Calculations on Hf4C3N in R-3m with r2SCAN+rVV10 yield an elongation of the equilibrium morphology of 1, an equilibrium crystal shape (ECS) flatness of 1.01, a surface area fraction of the dominant form on the equilibrium crystal shape of 97 %, a surface energy weighted by Wulff facet area fractions of 2.11 J/m2, a formation energy of a 5 nm nanoparticle of -1.152 eV per atom and a sphericity of the Wulff shape of 0.81.

With r2SCAN meta-GGA, we obtain for Co5Ga in #12 a largest local moment of 1.86 μB, a net magnetization of 1.46 T, an abs((N_↑ − N_↓)/(N_↑ + N_↓)) at E_F of 58 % and a FM stabilisation energy against the most favourable competing order of 61 meV per magnetic atom.

Calculations on wurtzite GaN in #186 (start: r²SCAN) with GW (G0W0 from r2SCAN) yield a computed band-gap energy of 3.5 eV. In the lab, it shows a band gap of 3.39 eV (300 K).

Calculations on SrFe2Sb2O8 in P21/c with r2SCAN+U yield an E_form of -1.7 eV per atom.

With r2SCAN meta-GGA, we obtain for CrWO4 in C2/m an E_form of -2.3 eV per atom.

Calculations on CdGa7Al8Sb16 in P1 with DFT (PBEsol) yield a mass density of 4.93 g/cm^3, a formation energy with respect to competing phases of 16 meV/atom and a DOS(E_F) of 0.20 per eV per atom.

Calculations on Hg2CdTe2Se in #36 with r2SCAN meta-GGA yield a magnetic moment per atom of 0.0 μB per atom.

Calculations on a dilute S solute in Ta5B6 in Cmmm with r2SCAN meta-GGA yield a S solution enthalpy of 2.80 eV, a S solution enthalpy at saturation of 4.14 eV and a ΔV per S atom of 1.7 Å3.

Calculations on a (1 1 4) slab of LiCu7P8N16 in #82 with r2SCAN meta-GGA (remark: may be polar) yield a surface energy σ of 1.7 J/m2.

Calculations on Ti4SiN2 in #63 with r2SCANh yield a magnetic moment per atom of 0.0 μB per atom.

Calculations on the F interstitial in HfTi2C3 in #71 with r2SCAN meta-GGA yield a change in the cell's net magnetic moment due to a single fluorine interstitial of 0.00 μB.

Calculations on Fe3(SO4)4·14H2O in P-1 with r2SCAN+rVV10 yield a V/N of 9 Å³ per atom. Measurements on it find a volume of 9.45 Å³/atom (diffraction).

With r2SCAN+rVV10, we obtain for Zn2Sn2Sb3As in #5 a mass density of 5.69 g/cm^3, a formation energy with respect to competing phases of 11 meV/atom and a cohesive energy of 2.81 eV per atom.

Calculations on the (221) surface of ScAg2Sn in P4/mmm with r2SCAN meta-GGA yield a surface energy σ of 1.0 J/m2.

Calculations on MgGeAs2 in I-42d with r2SCAN meta-GGA yield a mass density of 4.16 g/cm^3, a formation energy with respect to competing phases of 7 meV/atom and a cohesive energy of 3.19 eV per atom.

With r2SCAN+rVV10, we obtain for Cd2Pb2As3N in #5 a B_0 of 60 GPa.

With HSEsol, we obtain for Cu8CdBe15Ga8Te32 in #81 a V/N of 25 Å³ per atom.

Calculations on a (1 1 0) slab of LuMg4Al3Cr4S16 in #10 with r2SCAN meta-GGA (remark: may be polar) yield a surface energy σ of 0.8 J/m2.

Calculations on a (1 0 3) slab of HfBe8Sn7As16 in #82 with r2SCAN meta-GGA (remark: may be polar) yield a surface energy σ of 0.9 J/m2.

Calculations on a (0 1 0) slab of LuCrB4 in #65 (without spin polarization) with r2SCAN+rVV10 yield a work function of 3.9 eV.

With r2SCANh, we obtain for Pb8Zr5Ti3O24 in #107 (without spin polarization) a computed band-gap energy of 3.4 eV.

With r2SCAN meta-GGA, we obtain for Sr2EuSbO6 in P21/c a computed band-gap energy of 0.6 eV.

With TDDFT on the F centre (PBE0, in an embedded cluster), we obtain for rorisite (CaClF) in #129 a mean F-center absorption energy (TDDFT) of 3.02 eV, a F-centre excitation energy (lowest band component, TD-DFT) of 2.84 eV and a TD-DFT splitting of the F-centre absorption band of 0.56 eV.

With r2SCAN meta-GGA, we obtain for the (101) surface of MgGa2SiN4 in I-42m a surface energy σ of 2.6 J/m2.

With RPBE, we obtain for a (10-14) slab of Ti2CN in #166 (remark: on (10−14), O next to Ti, H to C and Ti) a RPBE activation energy for H2O dissociation from the gas phase of 0.22 eV, an activation barrier E_a for H2O(ads) dissociation calculated with the RPBE functional of 0.51 eV and a RPBE transition-state energy for H2O dissociation of 0.221 eV.

Calculations on CaFe2(PO4)2 in #14 with r2SCAN+U yield a magnetic moment per atom of 0.0 μB per atom.

Calculations on a (1 0 0) slab of Ba2HfTiO6 in #99 with r2SCAN meta-GGA yield a surface energy σ of 1.4 J/m2.

Calculations on ZrS3 in P21/m with vdW-DF3-opt2 yield an E_form of -1.3 eV per atom. In experiments on it, the formation enthalpy is -619.8 kJ/mol (powder, assessed value from Chemical Thermodynamics of Zirconium).

Calculations on Gd3AlO6 in #36 with r2SCAN+U ΔSCF, scaled to measurement yield a predicted lowest Ce³⁺ 4f → 5d excitation energy of 2.97 eV.

With r2SCAN meta-GGA, we obtain for B11 TiAu a shear modulus G of 68 GPa and a Young's modulus of elasticity of 179 GPa.

With r2SCAN meta-GGA, we obtain for LiYbO2 in #141 a mass density of 7.35 g/cm^3, a formation energy with respect to competing phases of 14 meV/atom and a cohesive energy of 5.23 eV per atom.

Calculations on BaSnSb2 in #140 with r2SCAN meta-GGA yield a magnetic moment per atom of 0.0 μB per atom.